Simulation summary

HSE06 hybrid DFT run on stannite Cu2CdGeSe4 in I-42m, -1.2% biaxial strain in the (001) plane finished: average volume per atom = 23.2 A^3/atom
HSE06 hybrid DFT run on rhombohedral BiAgSTe in R3m, No. 160 finished: ρ_calc = 7.687 g cm⁻³, nearest-neighbor distance averaged over all atoms = 2.880 angstrom, lattice parameter along the a axis = 4.207 angstrom, lattice constant c = 20.14 angstrom, average Ag-site bond length (6 nearest neighbors) = 2.933 angstrom
r2SCAN meta-GGA run on tetragonal Li4Rb4Te3Se in I4mm, No. 107 (remark: doubtful) finished: hole effective mass (harmonic mean over directions) = 0.877 m_e
DFT (PBEsol) run on rhombohedral PbB2ZrO6 in R-3, No. 148 finished: hole effective mass (harmonic mean over directions) = 1.842 m_e, G_VRH = 45.34 GPa, Young's modulus E in the Hill approximation = 119.8 GPa, C11 = 243.2 GPa, C12 = 89.74 GPa, C13 = 82.15 GPa
DFT (PBEsol) run on orthorhombic RhAgGeS4 in Imma, No. 74 finished: average electron effective mass = 0.43 m_e
PBEsol+D3 run on monoclinic MgAu2SiSe2Te2 in C2, No. 5 finished: hole effective mass (harmonic mean over directions) = 0.598 m_e
HSE06 hybrid DFT run on tetragonal InB4PAs4 in I-4, No. 82 finished: computed band gap = 1.87 eV
DFT-LDA run on MgCdZn2Te4 in R3m finished: computed Eg^dir = 0.700 eV
r2SCAN+D3(BJ) run on Mo2VC2 in R-3m finished: ΔEf = -0.30 eV atom⁻¹
DFT (PBEsol) run on Co2NiGe3 in C2/m finished: average volume per atom = 12.5 A^3/atom
HSE06+D3(BJ) run on monoclinic CuF3 in C2/m, No. 12 finished: min. optical phonon freq. at Γ (imag. as negative) = 168.5 cm-1
GW (G0W0 from r2SCAN) run on rhombohedral TiBaF6 in R-3m, No. 166, +2.4% uniaxial strain along [11-20], other dimensions held finished: computed band gap = 8.55 eV
DFT (PBEsol) run on cubic GaMn in P2_13, No. 198, at 10 GPa finished: min. optical phonon freq. at Γ (imag. as negative) = 96.37 cm-1
DFT (PBEsol) run on rhombohedral Pb4SnSe2Te3 in R3m, No. 160 finished: bulk modulus B0 = 48 GPa
DFT (PBEsol) run on tetragonal Cu3P2 in P-4m2, No. 115 finished: electronic DOS in a window of about ±0.2 eV centered on the Fermi energy = 0.387 states/eV per atom, unscreened plasma energy averaged over polarisation directions = 7.076 eV, in-plane Drude plasma frequency = 7.894 eV, Drude plasma energy ħω_p along the c axis = 5.057 eV, direction-averaged resistivity scaling figure of merit (ρ0λ) = 8.250 10⁻¹⁶ Ω m², resistivity–mean free path product in the basal plane = 6.776 10⁻¹⁶ Ω m²
SevenNet-0 (machine-learned potential) run on orthorhombic Ge4SSe3 in Pmmm, No. 47 (remark: without LO-TO splitting) finished: highest phonon wavenumber at q = 0 (without LO–TO splitting) = 166 cm-1
HSE06 hybrid DFT run on tetragonal Ge2SSe in I-42d, No. 122 finished: computed band gap = 0.00 eV; vs expt.: Ge2SSe (alloy, Pnma): band gap = 1.38 eV (polarised absorption and photoreflectance)
PET-OMAD-S (machine-learned potential) run on PtAl4 in I4/mmm (remark: without LO-TO splitting) finished: highest phonon wavenumber at q = 0 (without LO–TO splitting) = 310 cm-1
DFT (PBEsol) run on tetragonal AlScSi in I4_1md, No. 109 finished: average volume per atom = 18.0 A^3/atom
MS1 run on tetragonal HgKCsSe2 in I-4m2, No. 119 finished: hole effective mass (harmonic mean over directions) = 0.333 m_e
r2SCAN meta-GGA run on orthorhombic Zn2Hg3Se2Te3 in Imm2, No. 44 finished: ρ_calc = 7.046 g cm⁻³, nearest-neighbor distance averaged over all atoms = 2.667 angstrom, lattice parameter along the a axis = 4.375 angstrom, unit cell dimension b = 4.396 angstrom, average Hg-site bond length (4 nearest neighbors) = 2.794 angstrom
rMS-RPBEl run on K2NaLiCu4Se4 in C2/m (remark: doubtful: it includes the strain energy of another functional's geometry) finished: ΔEf = -0.58 eV atom⁻¹
HISS run on W6RuCo in Pm-3 finished: computed band gap = 0.00 eV
HSE06 hybrid DFT run on trigonal In2AuAg in P-3m1, No. 164 finished: C44 = 32.38 GPa
MVS run on monoclinic InCuBeSe3 in Cm, No. 8 finished: average electron effective mass = 0.19 m_e
r2SCAN+D3(BJ) run on tetragonal RhAu3Hf2 in P4mm, No. 99 finished: ΔEf = -0.72 eV atom⁻¹
PET-OMAD-S (machine-learned potential) run on tetragonal AlGa2BAs4 in I-42m, No. 121 finished: C44 = 57.88 GPa, Poisson's ratio (Voigt–Reuss–Hill average) = 0.246, empirically estimated Vickers hardness = 7.118 GPa, vL (polycrystal) = 5.333 km/s, vt (polycrystal) = 3.095 km/s, Debye temperature from elastic wave velocities = 376.0 K
DFT (PBEsol) run on rhombohedral ZnHgS2 in R3m, No. 160 (remark: doubtful) finished: κL along the c axis at room temperature = 1.781 W m⁻¹ K⁻¹
SCAN0 run on trigonal Zr2HfBa3O9 in P-3m1, No. 164, +1.12% shear strain between [0001] and [11-20] finished: computed Eg^dir = 6.153 eV
HSE06 hybrid DFT run on tetragonal In4AgCu in P4/mmm, No. 123 finished: ΔEf = -0.04 eV atom⁻¹
HSE06 hybrid DFT run on hexagonal GdSH in P6_3/mmc, No. 194 finished: computed band gap = 2.46 eV
DFT (PBEsol) run on tetragonal Li3Te2 in P4mm, No. 99 (remark: doubtful: the cell is unstable against strain in DFT) finished: C11 = 9.78 GPa, C12 = 46.56 GPa, C13 = 9.82 GPa, C33 = 39.85 GPa, C44 = 4.90 GPa